At the r2SCAN+D4 level, AuTe2Cl (Cmcm) shows a volume of 27 Å³ per atom. Experiment gives it a volume of 26.16 Å³/atom (diffraction).